SCAN predicts that ZrAlSe [P4/nmm, tetragonal] has a density of states within about 0.2 eV of the Fermi level of 0.466 states/eV per atom.

HSE06 predicts that ZnRh2Ga [Fm-3m] has a density of states within about 0.2 eV of the Fermi level of 0.219 states/eV per atom and a mean Fermi velocity of 9.809 10⁵ m/s.

r2SCAN predicts that Ca2YGa3 [P4/mmm, tetragonal] has a density of states within about 0.2 eV of the Fermi level of 0.403 states/eV per atom, a Drude plasma energy (mean over directions) of 4.854 eV, a Drude plasma energy (in the basal plane) of 5.227 eV, a resistivity times mean free path, ρλ (mean over directions) of 16.37 10⁻¹⁶ Ω m², a resistivity times mean free path, ρλ (in the basal plane) of 14.24 10⁻¹⁶ Ω m² and a resistivity times mean free path, ρλ (along c) of 23.34 10⁻¹⁶ Ω m².

HISS+SOC gives TaPd2 [Cmcm, orthorhombic] (remark: doubtful) a density of states within about 0.2 eV of the Fermi level of 0.299 states/eV per atom.

HISS predicts that Zn2AgB [R3m, rhombohedral] (remark: doubtful: the k-mesh, or the interpolation on it, may be too coarse) has a density of states within about 0.2 eV of the Fermi level of 0.267 states/eV per atom and a mean Fermi velocity of 8.617 10⁵ m/s.

r2SCAN predicts that ordered Si0.5Sn0.5 [Amm2, orthorhombic] has a density of states within about 0.2 eV of the Fermi level of 0.051 states/eV per atom.

optB88-vdW predicts that NbZn2Mg [P4/mmm, tetragonal] (constrained to the NbZn2Al lattice) has a density of states within about 0.2 eV of the Fermi level of 0.434 states/eV per atom and a mean Fermi velocity of 4.393 10⁵ m/s.

In experiments on Ir (Fm-3m), the product of resistivity and mean free path is 3.8 10⁻¹⁶ Ω m² (film, 295 K, by Fuchs' model, Fuchs-Sondheimer fit of resistivity against thickness). rMS-RPBEl predicts that fcc iridium [Fm-3m, cubic] (under uniaxial strain of -0.8% in the [110] direction) has a density of states within about 0.2 eV of the Fermi level of 0.862 states/eV per atom, a mean Fermi velocity of 8.206 10⁵ m/s, a Drude plasma energy (mean over directions) of 10.80 eV, a resistivity times mean free path, ρλ (mean over directions) of 3.716 10⁻¹⁶ Ω m², an energy relative to the unstrained cell of 1.896 meV/atom and a uniaxial stress, positive in tension of -5.477 GPa.

WC gives PdPt5Fe2 [I4/mmm, tetragonal] (remark: not the ground state) a density of states within about 0.2 eV of the Fermi level of 1.127 states/eV per atom, a spin polarisation near the Fermi level of -40.28 % and a largest spin moment on one atom of 3.267 μB.

r2SCAN predicts that SnSTe [C2/m] has a density of states within about 0.2 eV of the Fermi level of 0.159 states/eV per atom.

WC+SOC gives alpha-bismuth a density of states within about 0.2 eV of the Fermi level of 0.106 states/eV per atom.

PBEsol predicts that RuGeSi [P-62m, hexagonal] has a density of states within about 0.2 eV of the Fermi level of 0.683 states/eV per atom.